In the lab, SiC (R3m) at ambient pressure shows a volume of 10.35 Å³/atom (diffraction). With DFT (PBE), we obtain for 4H-silicon carbide (P6₃mc, hexagonal) (2 GPa) an atomic volume of 10.4 Å³ per atom.

When Cs (Im-3m) is measured, the volume is 110.45 Å³/atom (5 K, diffraction). Calculations on cesium (P6₃/mmc, hexagonal) with MACE-MPA-0 (machine-learned potential) (remark: doubtful: it relaxed to a cell whose proportions differ from the given one's by over 8%) yield an atomic volume of 140.4 Å³ per atom.

When K2SnCl6 (Fm-3m) is measured, the volume is 27.45 Å³/atom (diffraction). Calculations on cubic K2SnCl6 (Fm-3m) with DFT (PBEsol) yield an atomic volume of 27.1 Å³ per atom.

With PET-OMAD-S+D3(BJ) (machine-learned potential), we obtain for boron subphosphide (R3̄m, rhombohedral) (-0.5% [0001] uniaxial strain) an atomic volume of 8.5 Å³ per atom.

Calculations on In5GaAs6 (Cm) (+2.4% biaxial strain in the (001) plane) with DFT (r2SCAN) yield an atomic volume of 28.5 Å³ per atom.

Calculations on SnSi₇C₈ (Cm, monoclinic) ((001)-plane biaxial strain: -1%) with MACE-MPA-0+D3(BJ) (machine-learned potential) yield an atomic volume of 10.8 Å³ per atom.

Calculations on rubidium silver bismuth chloride (Fm3̄m, cubic) with DFT (PBEsol) yield an atomic volume of 29.9 Å³ per atom.

Calculations on AlB2N3 (Cmc21) (+0.8% biaxial strain in the (010) plane) with DFT (PBE) yield an atomic volume of 7.4 Å³ per atom.

Calculations on Ag₂CuIn (P3m1, trigonal) (2 GPa) with DFT (PBEsol) yield an atomic volume of 16.8 Å³ per atom.

Calculations on ZrGeSi₂O₈ (C2/m, monoclinic) with DFT (r2SCAN) yield an atomic volume of 9.4 Å³ per atom.

With revPBE, we obtain for PdAg (P6̄m2, hexagonal) an atomic volume of 17.0 Å³ per atom.

Calculations on MnFe₂Ni₉ (Cmmm, orthorhombic) with MEAM (force field) yield an atomic volume of 11.3 Å³ per atom.